First-principles data

GeC [Pnnm, no. 58], in the unit cell of SiC
functional: DFT (PBEsol)
lowest optical phonon at the zone centre (negative if imaginary): 115.7 cm⁻¹

anatase TiO2 [I41/amd, no. 141], uniaxially strained by -0.75% along [001]
functional: Buckingham (force field)
remark: without LO-TO splitting
highest zone-center phonon: 823 cm-1
lab value: unstrained TiO2 (anatase, I41/amd): highest zone-centre phonon = 639 cm⁻¹ (powder, Raman)

Ag2ZnSiSe4 [I-4], +1% uniaxial strain along [100]
functional: DFT (PBE)
energy relative to the unstrained cell: 0.259 meV/atom
uniaxial stress, positive in tension: 0.346 GPa

ordered CuCl0.5Br0.5 [Amm2, no. 38]
functional: AM05
volume: 17.5 Å³/atom

2H-AlN, biaxial ε∥ = -1.5%, (11-20) plane
functional: DFT (PBE)
static dielectric constant: 8.6
lab value: unstrained AlN (P63mc): static permittivity = 8.8 (298 K)

NaBiNb2O6 [Fm-3m]
functional: LAK
density of states within about 0.2 eV of the Fermi level: 0.354 states/eV per atom

In6P4SbAs [Cm, no. 8]
functional: DFT (PBEsol)
lattice constant a: 7.368 Å
lattice constant b: 12.77 Å
lattice constant c: 7.365 Å
density: 5.134 g/cm³
mean distance to the nearest neighbour: 2.572 Å
β of the conventional cell: 109.5 °

TiAsCl [P3m1, no. 156]
functional: PBE+D3(BJ)
volume: 20.3 Å³/atom

InAlPSb [P3m1]
functional: DFT (PBEsol)
remark: without LO-TO splitting
highest zone-center phonon: 404 cm-1

In4N2PSb [Cm, no. 8]
functional: DFT (r2SCAN)
density of states within about 0.2 eV of the Fermi level: 0.160 states/eV per atom

Fe3NiB4 (iron nickel boride) [Pm, no. 6]
functional: DFT (PBEsol)
formation energy: -0.43 eV/atom

HfGeO4 [Pmmm, no. 47]
functional: MACE-MPA-0 (machine-learned potential)
remark: without LO-TO splitting
highest zone-center phonon: 851 cm-1